First-principles data

1. SbVS4 in P3m1: PBE+D3(BJ) net magnetization 0.17 Bohr magnetons per atom
2. KSr2AsCl2 in P-6m2, no. 187: PET-MAD-S 1.6 (machine-learned potential) formation energy per atom -1.97 eV per atom
3. NaCrV2O6 in Cmm2: PBE+U net magnetization 0.50 Bohr magnetons per atom
4. ordered Hf0.25Zr0.75O2 in P-4m2, no. 115, -2% uniaxial strain along [110]: GW (G₀W₀@PBE) calculated energy gap 5.69 eV
5. MgScGe2 in Amm2, +1.6% biaxial strain in the (001) plane: GGA-PBEsol density of states within about 0.2 eV of the Fermi energy 0.474 states/eV per atom, average v_F 4.146 10⁵ m/s, strain energy 5.095 meV atom⁻¹, average in-plane stress (σ_xx + σ_yy)/2 (tensile > 0) 2.722 GPa
6. tantalum nitride in P63mc, no. 186: GGA-PBE formation energy per atom -0.77 eV per atom; vs lab value: TaN (phase not stated): formation enthalpy = -58.2 kcal/mol (298 K)
7. WSSe in R3m, no. 160: HSE06@PBE calculated E_g^dir 2.368 eV; vs lab value: WSSe (alloy, P63/mmc): optical gap = 1.77 eV (1 layer, micro-photoluminescence peak)
8. 10H-silicon carbide in P3m1, no. 156, +2% uniaxial strain along [0001], other dimensions held: GGA-PBEsol calculated E_g^dir 2.989 eV; vs lab value: unstrained SiC (cubic, F-43m): smallest direct gap = 6.0 eV (300 K)
9. InGa4AlN6 in P3m1: rev-vdW-DF2 calculated energy gap 0.86 eV
10. GaB3N2As2 in P3m1, no. 156: GFN1-xTB (tight binding) (remark: without LO-TO splitting) highest optical phonon frequency at Γ 822 1/cm
11. Au5Sb in R32, no. 155, -1.6% biaxial strain in the (0001) plane: WC density of states within about 0.2 eV of the Fermi energy 0.360 states/eV per atom
12. AlB2Sb3 in Amm2: HSEsol calculated energy gap 0.66 eV